Calculated properties

Crystal	Symmetry	Theory	Remark	Result	experiment
Ac2MnFeO6	P-1	hybrid DFT (HSE06)	-	computed electronic band gap 2.4 eV	-
Ir₂TiSi	No. 194	DFT (r2SCAN)	-	average volume per atom 15 Å³/atom	-
RbAuSe₂	No. 10	r²SCAN+rVV10	-	G 10 GPa; Young's modulus of elasticity 25 GPa	-
ScW₇	No. 229	DFT (r2SCAN)	-	Fermi-level density of states normalized to its average on the fuller side 0.63; electronic density of states (DOS) averaged over the fuller side 0.98 per eV per atom	-
monoclinic Pb₂CoTeO₆	No. 12	DFT (r2SCAN)	-	site magnetic moment (max.) 2.54 Bohr magnetons; μ_0M_s 0.00 T; magnetic energy difference ΔE = E_other − EFM (lowest-energy other order) -22 meV per magnetic atom	Pb2CoTeO6 (monoclinic ordered double perovskite, P21/c): ordered moment 2.43 μB (for Co, 5 K, neutron powder diffraction)
KTaCl₆	No. 82	a learned potential, harmonic, on a structure that the potential relaxed and DFT didn't	-	MLIP-predicted lowest ω_opt(Γ) (< 0 if imaginary) 30 cm^-1; highest zone-centre mode wavenumber from an ML force field neglecting LO/TO splitting 387 cm^-1; lowest phonon frequency at cell-doubling wavevectors from a machine-learning potential (negative if imaginary) 14 cm^-1; largest imaginary phonon frequency from a machine-learning potential (given as negative, 0 if none) 0 cm^-1; maximum phonon frequency (machine-learning potential) 387 cm^-1; MLIP-predicted mean phonon wavenumber 161 cm^-1	-
BaHfCl₆	No. 216	hybrid DFT (HSE06)	-	computed min. direct gap 5.05 eV	-
CaBiF₇	No. 74	hybrid DFT (HSE06)	-	magnetic moment 0.0 Bohr magnetons per atom	-
Nd4Sb3	I-43d	r²SCAN+rVV10	-	average volume per atom 30 Å³/atom	volume 29.72 Å³/atom (diffraction)
BaBiTaO₆	No. 188	DFT (r2SCAN)	-	formation enthalpy -2.3 eV per atom	-
Li2HfF6	P-31m	r²SCAN0	-	computed min. direct gap 11.38 eV; volumetric mass density 5.29 g cm⁻³; energy relative to the most stable decomposition products -9 meV per atom	-
Sr₂Ta₂O₇	No. 63	hybrid DFT (HSE06)	-	computed electronic band gap 4.5 eV	band gap 4.6 eV (powder)
Rb3K2I5	C2/m	DFT (r2SCAN)	-	magnetic moment 0.0 Bohr magnetons per atom	-
Co₂(AsO₄)F	No. 141	r²SCAN+U	-	volumetric mass density 4.65 g cm⁻³	-
CaSO4	P6222	DFT (r2SCAN)	-	bulk modulus B 66 GPa	CaSO4 (anhydrite, Cmcm): bulk modulus 54 GPa
RbAlTiO₄	No. 44	hybrid DFT (HSE06)	-	computed min. direct gap 5.53 eV	-
ZnVO3	Cmcm	DFT (r2SCAN)	-	volumetric mass density 3.93 g cm⁻³; energy relative to the most stable decomposition products 5 meV per atom; E_coh per atom 5.17 eV per atom	-
RbBaGdH₆	No. 147	DFT (r2SCAN)	the magnetic order is undecided	site magnetic moment (max.) 6.83 Bohr magnetons; μ_0M_s 0.51 T; magnetic energy difference ΔE = E_other − EFM (lowest-energy other order) 0.0 meV per magnetic atom	-
BaAl2O4	R3	DFT (r2SCAN)	-	magnetic moment 0.0 Bohr magnetons per atom	-
Cs2AgBiBr6	Fm-3m	r²SCAN+rVV10	-	formation enthalpy -1.3 eV per atom	-
Cs₂FeH₅	No. 12	DFT (r2SCAN)	-	magnetic moment 0.0 Bohr magnetons per atom	-
Sc2CO	R-3m	DFT (r2SCAN)	-	bulk modulus B 174 GPa	-
cubic perovskite CsCaF3	Pm-3m	r²SCAN0	-	computed min. direct gap 10.57 eV; volumetric mass density 4.18 g cm⁻³; energy relative to the most stable decomposition products -10 meV per atom	-
BaBeF4	I41/a	hybrid DFT (HSE06)	-	computed electronic band gap 9.8 eV	-
V₂WRu	No. 225	DFT (r2SCAN)	-	volumetric mass density 11.60 g cm⁻³; E_coh per atom 6.14 eV per atom; total DOS at the Fermi energy 0.34 per eV per atom	-
Ba₂SrMoO₆	No. 148	hybrid DFT (HSE06)	-	average volume per atom 16 Å³/atom	-
NaLaTiO₄	No. 107	hybrid DFT (HSE06)	-	magnetic moment 0.0 Bohr magnetons per atom	-
zinc-blende InP	-	DFT (r2SCAN)	-	average volume per atom 26 Å³/atom	volume 25.41 Å³/atom (diffraction)
LiNiCoO₃	No. 12	r²SCAN+U	-	formation enthalpy -1.5 eV per atom	-
C₃S₂BrCl₃	No. 11	r²SCAN+D4	-	volumetric mass density 2.16 g cm⁻³	-
LuFe₄Al₈	No. 139	PBEsol+DMFT at 600 K with a fixed double counting, paramagnetic	-	DMFT spectral gap in the paramagnetic state 0.0 eV; effective mass enhancement from dynamical mean-field theory 2.6; Sommerfeld parameter γ per f.u. in dynamical mean-field theory (DMFT) 135.9 mJ/(mol K²); largest instantaneous local magnetic moment along one axis from DMFT 1.92 Bohr magnetons; largest long-lived local moment along one axis in paramagnetic DMFT 1.0 Bohr magnetons	-
KMnGa2As	P4/nmm	DFT (r2SCAN)	-	average volume per atom 22 Å³/atom	-